Within r2SCAN, tetragonal BaLa₂MnS₅ (I4/mcm, No. 140) is found to have an atomic volume of 24.7 Å3/atom. In the lab, it shows a volume of 24.40 Å³/atom (diffraction).
The (10-10) surface of La2Pd4InGa (P-3m1) (ending in half a plane of InGa over LaPd2) was studied in r2SCAN, where its perpendicular relaxation of the outermost indium atoms away from the slab's central plane equals -0.02 Å and its perpendicular relaxation of the outermost gallium atoms away from the slab's central plane equals -0.42 Å.
A neutral vacant S site in trigonal NiTi₃S₆ (P3̄1c, No. 163) (sulfur chemical potential at its upper limit) was studied in r2SCAN, where its ΔE_f equals 2.64 eV.
Te-site Sb in monoclinic Nb₂SiTe₄ (P2₁/c, No. 14) (Wyckoff 4e, fractional coordinates (0.44, 0.02, 0.62), defect formation energy minimized over allowed chemical potentials) was studied in r2SCAN+rVV10 with HSE06 band edges, where its formation energy ΔE_f with the Fermi level at the center of the bandgap equals 0.61 eV.